DFT results

With HSE06 hybrid DFT, we obtain for Ba3LaO4 (C2/m, no. 12) (-4.5% biaxial strain in the (001) plane) a volume of 19 Å³/atom. With PET-OMAD-S+D3(BJ) (machine-learned potential), we obtain for ZrS2 (R-3m, no. 166) (at 2 GPa) a volume of 20 Å³/atom. With HSE06 hybrid DFT, we obtain for La4Co3IrGe4 (I-42m, no. 121) (remark: doubtful) a volume of 22 Å³/atom. With SevenNet-0 (machine-learned potential), we obtain for AlBAsSb (R3m, no. 160) (at 4 GPa) a volume of 19 Å³/atom. Calculations on LiSnN (P63mc) with r2SCAN meta-GGA yield a volume of 15 Å³/atom. With HSE12s, we obtain for MgLa3O (Pm-3m, no. 221) a volume of 27 Å³/atom. With HSE06 hybrid DFT, we obtain for ordered InP0.8Sb0.2 (Cm, no. 8) a volume of 27 Å³/atom. Calculations on Ge2SO3 (P21, no. 4) with HSE06 hybrid DFT yield a volume of 18 Å³/atom. Calculations on BeHg3S2Se2 (Fmm2) (+2% biaxial strain in the (001) plane) with SevenNet-0+D3(BJ) (machine-learned potential) yield a volume of 24 Å³/atom. Calculations on ZnO with GGA-PBEsol yield a volume of 12 Å³/atom. When ZnO (P63mc) is measured, the volume is 11.80 Å³/atom (diffraction). Calculations on rock-salt NaBr (Fm-3m, no. 225) with r2SCAN meta-GGA yield a volume of 26 Å³/atom. In experiments on NaBr (Fm-3m), the volume is 26.65 Å³/atom (305 K, diffraction). With PET-OMAD-S (machine-learned potential), we obtain for ordered CaS0.2Te0.8 (I-4m2, no. 119) a volume of 37 Å³/atom.